Fr2AgScBr2Cl4 (I4/mmm)
functional: HSE06+BSE
binding energy E_bind of the lowest momentum-direct exciton: 0.981 eV
energy of the first bright exciton: 3.518 eV
refractive index at λ = 589 nm from the Bethe–Salpeter equation: 1.983

KNbO3 (R-3)
functional: r2SCAN+D3(BJ)
cell volume per atom: 15.0 A^3/atom
measured: KNbO3 (P4mm): volume = 12.98 Å³/atom (diffraction)

NaCuHgSnSSe3 (P1)
functional: HSE06
calculated VBM–CBM gap: 0.88 eV

indium gallium aluminum phosphide InGa3Al2P6 (Pmm2)
functional: r²SCAN
cell volume per atom: 21.2 A^3/atom

CdHg2Te3 (Cmc21)
functional: Stillinger-Weber (force field)
Voigt–Reuss–Hill shear modulus: 16.14 GPa
Young's modulus (Voigt–Reuss–Hill average): 42.96 GPa
max. Γ phonon freq. (computed cell): 192.0 cm⁻¹
mixing energy relative to CdTe and HgTe in the P63mc structure: 0.010 meV/atom
Poisson's ratio (Hill): 0.331
polycrystalline longitudinal sound velocity: 2.951 km/s

Mg-La-Zr compound Mg6LaZr (P4/mmm)
functional: TPSS
DOS within ~0.2 eV of EF: 0.590 states/eV per atom

BaHfSb2O8 (C2/m)
functional: r2SCAN+D3(BJ)-ATM
ΔEf: -2.27 eV atom⁻¹

Ca-Sc-Cu-Pb compound CaScCu2Pb2 (P-3m1)
functional: HSE06
cell volume per atom: 22.4 A^3/atom

RbK3Se2 (P-4m2)
functional: B1WC
calculated minimum direct energy gap: 2.997 eV

orthorhombic LaGaO3 (Pnma), +4.5% shear strain between [001] and [010]
functional: r²SCAN
remark: without LO-TO splitting
highest phonon wavenumber at q = 0 (without LO–TO splitting): 709 cm⁻¹

Fe3PtN (Pm-3m)
functional: MACE-MPA-0 (machine-learned potential)
remark: without LO-TO splitting
highest phonon wavenumber at q = 0 (without LO–TO splitting): 472 cm⁻¹

Hf3TiIr4 (Imm2), -0.5% biaxial strain in the (100) plane
functional: SCAN
DOS within ~0.2 eV of EF: 0.584 states/eV per atom

Cu-Pd compound CuPd (P-6m2)
functional: PET-OMAD-S (machine-learned potential)
remark: without LO-TO splitting
highest phonon wavenumber at q = 0 (without LO–TO splitting): 248 cm⁻¹

magnesium iridium gallium germanide Mg3IrGa3Ge2 (P-62m)
functional: HSE06
ΔEf: -0.35 eV atom⁻¹

GeS2O8 (C2/m)
functional: PBEsol+D3(BJ)
hole eff. mass (directional harmonic avg.): 3.604 mₑ

RbMgN3O6 (R3)
functional: r²SCAN
lowest zone-centre optic mode frequency (negative when imaginary): 81.42 cm⁻¹
mean electronic dielectric constant ε∞: 2.650
direction-averaged n(0): 1.628
birefringence n∥ − n⊥ relative to the optic axis: -0.024

Cd-Pt-Ni-Pb compound CdPtNiPb (F-43m)
functional: LAK
DOS within ~0.2 eV of EF: 0.579 states/eV per atom
mean Fermi speed: 5.085 10⁵ m/s

potassium tin magnesium telluride K2SnMg2Te4 (C2/m)
functional: MS1
hole eff. mass (directional harmonic avg.): 0.572 mₑ

Hg2GeSiAs4 (I-4), ε = +2% along [001], all other strain components zero
functional: r²SCAN
E(ε) − E(0): 2.639 meV/atom
uniaxial stress (tension positive): 1.689 GPa

silver bismuth gallium sulfide Ag2BiGaS4 (I-4)
functional: r2SCAN+D3(BJ)
hole eff. mass (directional harmonic avg.): 0.739 mₑ

K2Ca2IBr5 (Amm2)
functional: HSE06
cell volume per atom: 34.7 A^3/atom

Cu-Zn-Al compound Cu4Zn3Al (I4/mmm)
functional: r²SCAN
remark: without LO-TO splitting
highest phonon wavenumber at q = 0 (without LO–TO splitting): 295 cm⁻¹

Cu3TaS3Se (R3m)
functional: GGA-PBEsol
lowest zone-centre optic mode frequency (negative when imaginary): 84.47 cm⁻¹
mean electronic dielectric constant ε∞: 6.756
directionally averaged lattice thermal conductivity κL at 300 K: 6.011 W/mK
κph(300 K) perpendicular to the c axis: 5.889 W/mK
lattice contribution to the c-axis thermal conductivity at 300 K: 6.257 W/mK
directionally averaged lattice thermal conductivity at 300 K without isotope scattering: 6.078 W/mK

Ag-Cu compound AgCu5 (P4/mmm)
functional: r²SCAN
lowest zone-centre optic mode frequency (negative when imaginary): 79.84 cm⁻¹